DFT results

According to r²SCAN, Pt8SiB2 (space group C2/m, monoclinic) has an unscreened Drude plasma frequency ħω_p of 5.10 eV, a minimum unscreened plasma energy over polarizations of 4.36 eV, a lowest bulk plasmon energy of 19.59 eV, a −ε′/ε″ (633 nm) of 0.09, a total solar absorptance of an opaque surface of 35 % and a visible light transmittance of a 10 nm film of 21 %.
According to r²SCAN, Ca3Y3Pt4 (space group Amm2, orthorhombic) has an unscreened Drude plasma frequency ħω_p of 2.78 eV, a minimum unscreened plasma energy over polarizations of 2.50 eV, a lowest bulk plasmon energy of 9.31 eV, a −ε′/ε″ (633 nm) of 0.38, a total solar absorptance of an opaque surface of 43 % and a visible light transmittance of a 10 nm film of 37 %.
According to r²SCAN, Y5Ru4Sn (space group P4/mmm) has an unscreened Drude plasma frequency ħω_p of 5.13 eV, a minimum unscreened plasma energy over polarizations of 3.16 eV, a lowest bulk plasmon energy of 11.80 eV, a −ε′/ε″ (633 nm) of 0.17, a total solar absorptance of an opaque surface of 42 % and a visible light transmittance of a 10 nm film of 34 %.
According to r²SCAN, CuZn2 (space group Cmcm, orthorhombic) has an unscreened Drude plasma frequency ħω_p of 9.23 eV, a minimum unscreened plasma energy over polarizations of 9.16 eV, a lowest bulk plasmon energy of 12.17 eV, a −ε′/ε″ (633 nm) of 1.6, a total solar absorptance of an opaque surface of 21 % and a visible light transmittance of a 10 nm film of 42 %.
At the r²SCAN level, LaAuAs (space group P3m1, trigonal) shows an unscreened Drude plasma frequency ħω_p of 3.47 eV, a minimum unscreened plasma energy over polarizations of 3.34 eV, a lowest bulk plasmon energy of 12.82 eV, an interband absorption onset energy of 0.53 eV, a total solar absorptance of an opaque surface of 56 % and a visible light transmittance of a 10 nm film of 26 %.
According to r²SCAN, V5Zn (space group Cmmm) has an unscreened Drude plasma frequency ħω_p of 5.24 eV, a minimum unscreened plasma energy over polarizations of 3.12 eV, a lowest bulk plasmon energy of 11.86 eV, a total solar absorptance of an opaque surface of 37 %, a visible light transmittance of a 10 nm film of 22 % and a spectral width of the hyperbolic regime of 0.00 eV.
According to r²SCAN, Zr3RhIr2 (space group Immm, orthorhombic) has an unscreened Drude plasma frequency ħω_p of 4.34 eV, a minimum unscreened plasma energy over polarizations of 2.65 eV, a lowest bulk plasmon energy of 13.04 eV, a total solar absorptance of an opaque surface of 44 %, a visible light transmittance of a 10 nm film of 22 % and a spectral width of the hyperbolic regime of 0.00 eV.
At the r²SCAN level, MgAgAu4 (space group C2/m, monoclinic) shows an unscreened Drude plasma frequency ħω_p of 7.66 eV, a minimum unscreened plasma energy over polarizations of 7.38 eV, a −ε′/ε″ (633 nm) of 2.2, a total solar absorptance of an opaque surface of 21 %, a visible light transmittance of a 10 nm film of 46 % and a spectral width of the hyperbolic regime of 0.00 eV.
At the r²SCAN level, ZrCuSi (space group P4/nmm, tetragonal) shows an unscreened Drude plasma frequency ħω_p of 4.71 eV, a minimum unscreened plasma energy over polarizations of 4.51 eV, a lowest bulk plasmon energy of 17.86 eV, a total solar absorptance of an opaque surface of 49 %, a visible light transmittance of a 10 nm film of 25 % and a spectral width of the hyperbolic regime of 0.00 eV.
According to r²SCAN, Co (space group P6/mmm, hexagonal) has an unscreened Drude plasma frequency ħω_p of 6.69 eV, a minimum unscreened plasma energy over polarizations of 6.53 eV, a lowest bulk plasmon energy of 14.52 eV, a −ε′/ε″ (633 nm) of 0.55, a total solar absorptance of an opaque surface of 30 % and a visible light transmittance of a 10 nm film of 15 %. In the lab, Co (P63/mmc) shows a plasma energy of 3.97 eV (Drude fit by eye to infrared optical constants).
At the r²SCAN level, RuIr3 (space group Pm-3m, cubic) shows an unscreened Drude plasma frequency ħω_p of 10.15 eV, a lowest bulk plasmon energy of 20.07 eV, a −ε′/ε″ (633 nm) of 0.54, a total solar absorptance of an opaque surface of 21 %, a visible light transmittance of a 10 nm film of 9 % and an interband ε_2 averaged over 800–2500 nm of 46.
According to r²SCAN, ScZr2TiN4 (space group P2/m) has an unscreened Drude plasma frequency ħω_p of 6.38 eV, a minimum unscreened plasma energy over polarizations of 6.03 eV, a lowest bulk plasmon energy of 2.64 eV, a width of the transparency window above the plasmon of 0.00 eV, a −ε′/ε″ (633 nm) of 3.5 and a total solar absorptance of an opaque surface of 26 %.
According to r²SCAN, V2WRu (space group P4/mmm, tetragonal) has an unscreened Drude plasma frequency ħω_p of 4.34 eV, a minimum unscreened plasma energy over polarizations of 3.99 eV, a lowest bulk plasmon energy of 11.91 eV, a total solar absorptance of an opaque surface of 35 %, a visible light transmittance of a 10 nm film of 12 % and a spectral width of the hyperbolic regime of 0.00 eV.
According to r²SCAN, Pd2PtCu4 (space group Immm, orthorhombic) has an unscreened Drude plasma frequency ħω_p of 5.12 eV, a minimum unscreened plasma energy over polarizations of 4.25 eV, a −ε′/ε″ (633 nm) of 0.43, a total solar absorptance of an opaque surface of 34 %, a visible light transmittance of a 10 nm film of 25 % and a spectral width of the hyperbolic regime of 0.00 eV.
According to r²SCAN, Ti2VIr (space group P42/mmc) has an unscreened Drude plasma frequency ħω_p of 3.78 eV, a minimum unscreened plasma energy over polarizations of 3.20 eV, a lowest bulk plasmon energy of 10.78 eV, a −ε′/ε″ (633 nm) of 0.22, a total solar absorptance of an opaque surface of 36 % and a visible light transmittance of a 10 nm film of 16 %.
According to r²SCAN, TiVWMo (space group F-43m, cubic) has an unscreened Drude plasma frequency ħω_p of 4.59 eV, a lowest bulk plasmon energy of 10.57 eV, a total solar absorptance of an opaque surface of 38 %, a visible light transmittance of a 10 nm film of 19 % and an interband ε_2 averaged over 800–2500 nm of 53.
According to r²SCAN, HfTa5C5 (space group C2/m, monoclinic) has an unscreened Drude plasma frequency ħω_p of 3.93 eV, a minimum unscreened plasma energy over polarizations of 3.48 eV, a lowest bulk plasmon energy of 23.43 eV, a total solar absorptance of an opaque surface of 46 %, a visible light transmittance of a 10 nm film of 24 % and a spectral width of the hyperbolic regime of 0.00 eV.
According to r²SCAN, Hf2TiZnN (space group P4/mmm, tetragonal) has an unscreened Drude plasma frequency ħω_p of 3.24 eV, a minimum unscreened plasma energy over polarizations of 3.06 eV, a lowest bulk plasmon energy of 10.42 eV, a total solar absorptance of an opaque surface of 49 %, a visible light transmittance of a 10 nm film of 23 % and a spectral width of the hyperbolic regime of 0.00 eV.
At the r²SCAN level, Ba2Pd3AuIn4 (space group P-4m2) shows an unscreened Drude plasma frequency ħω_p of 4.02 eV, a minimum unscreened plasma energy over polarizations of 3.33 eV, a lowest bulk plasmon energy of 10.03 eV, a −ε′/ε″ (633 nm) of 0.99, a total solar absorptance of an opaque surface of 33 % and a visible light transmittance of a 10 nm film of 39 %.
According to r²SCAN, Hf4Ni3Pd (space group Pmm2, orthorhombic) has an unscreened Drude plasma frequency ħω_p of 3.53 eV, a minimum unscreened plasma energy over polarizations of 3.29 eV, a lowest bulk plasmon energy of 14.80 eV, a −ε′/ε″ (633 nm) of 0.00, a total solar absorptance of an opaque surface of 41 % and a visible light transmittance of a 10 nm film of 25 %.
According to r2SCAN+rVV10, SnTa3Te6 (space group P63/mcm, hexagonal) has an unscreened Drude plasma frequency ħω_p of 1.97 eV, a minimum unscreened plasma energy over polarizations of 1.24 eV, a lowest bulk plasmon energy of 17.80 eV, a total solar absorptance of an opaque surface of 61 %, a visible light transmittance of a 10 nm film of 34 % and a spectral width of the hyperbolic regime of 0.00 eV.
At the r²SCAN level, VCoGa2 (space group P4/mmm, tetragonal) shows an unscreened Drude plasma frequency ħω_p of 3.51 eV, a lowest bulk plasmon energy of 18.23 eV, a −ε′/ε″ (633 nm) of 0.02, a total solar absorptance of an opaque surface of 44 %, a visible light transmittance of a 10 nm film of 28 % and an interband ε_2 averaged over 800–2500 nm of 41.
At the r²SCAN level, WPt5Zn4 (space group P4/mmm, tetragonal) shows an unscreened Drude plasma frequency ħω_p of 5.67 eV, a minimum unscreened plasma energy over polarizations of 4.88 eV, a −ε′/ε″ (633 nm) of 0.38, a total solar absorptance of an opaque surface of 34 %, a visible light transmittance of a 10 nm film of 24 % and a spectral width of the hyperbolic regime of 0.00 eV.
At the r²SCAN level, Sc2Hf2N3 (space group C2/m, monoclinic) shows an unscreened Drude plasma frequency ħω_p of 3.33 eV, a minimum unscreened plasma energy over polarizations of 2.63 eV, a total solar absorptance of an opaque surface of 45 %, a visible light transmittance of a 10 nm film of 28 % and an interband ε_2 averaged over 800–2500 nm of 28.
According to r²SCAN, CaPt2ZnGa (space group I-4m2) has an unscreened Drude plasma frequency ħω_p of 5.99 eV, a lowest bulk plasmon energy of 11.80 eV, a −ε′/ε″ (633 nm) of 0.45, a total solar absorptance of an opaque surface of 35 %, a visible light transmittance of a 10 nm film of 34 % and a spectral width of the hyperbolic regime of 0.00 eV.
According to r²SCAN, Zr2Rh6C (space group Fm-3m, cubic) has an unscreened Drude plasma frequency ħω_p of 4.19 eV, a lowest bulk plasmon energy of 9.91 eV, a total solar absorptance of an opaque surface of 46 %, a visible light transmittance of a 10 nm film of 20 % and an interband ε_2 averaged over 800–2500 nm of 24.
According to r²SCAN, Sc3Zr2N4 (space group C2/m) has an unscreened Drude plasma frequency ħω_p of 2.94 eV, a minimum unscreened plasma energy over polarizations of 2.83 eV, a lowest bulk plasmon energy of 13.41 eV, a −ε′/ε″ (633 nm) of 0.01, a total solar absorptance of an opaque surface of 51 % and a visible light transmittance of a 10 nm film of 37 %.
At the r²SCAN level, YPtSn2 (space group Cmcm, orthorhombic) shows an unscreened Drude plasma frequency ħω_p of 4.18 eV, a minimum unscreened plasma energy over polarizations of 2.65 eV, a lowest bulk plasmon energy of 13.70 eV, a total solar absorptance of an opaque surface of 44 %, a visible light transmittance of a 10 nm film of 25 % and a spectral width of the hyperbolic regime of 0.00 eV.
According to r²SCAN, FeRh4Zn2Sn (space group P4/mmm) has an unscreened Drude plasma frequency ħω_p of 4.14 eV, a minimum unscreened plasma energy over polarizations of 3.94 eV, a lowest bulk plasmon energy of 13.79 eV, a total solar absorptance of an opaque surface of 44 %, a visible light transmittance of a 10 nm film of 19 % and a spectral width of the hyperbolic regime of 0.00 eV.
At the r²SCAN level, Sc2IrPtAl4 (space group Amm2) shows an unscreened Drude plasma frequency ħω_p of 4.15 eV, a minimum unscreened plasma energy over polarizations of 3.60 eV, a lowest bulk plasmon energy of 16.90 eV, a −ε′/ε″ (633 nm) of 0.14, a total solar absorptance of an opaque surface of 43 % and a visible light transmittance of a 10 nm film of 28 %.
At the r²SCAN level, LaCu2Ga2 (space group P4/nmm) shows an unscreened Drude plasma frequency ħω_p of 4.97 eV, a minimum unscreened plasma energy over polarizations of 4.30 eV, a lowest bulk plasmon energy of 13.30 eV, a −ε′/ε″ (633 nm) of 0.47, a total solar absorptance of an opaque surface of 36 % and a visible light transmittance of a 10 nm film of 33 %.
At the r²SCAN level, Ni6GaAl2 (space group P-3m1) shows an unscreened Drude plasma frequency ħω_p of 4.60 eV, a minimum unscreened plasma energy over polarizations of 4.46 eV, a lowest bulk plasmon energy of 16.26 eV, a −ε′/ε″ (633 nm) of 0.48, a total solar absorptance of an opaque surface of 38 % and a visible light transmittance of a 10 nm film of 33 %.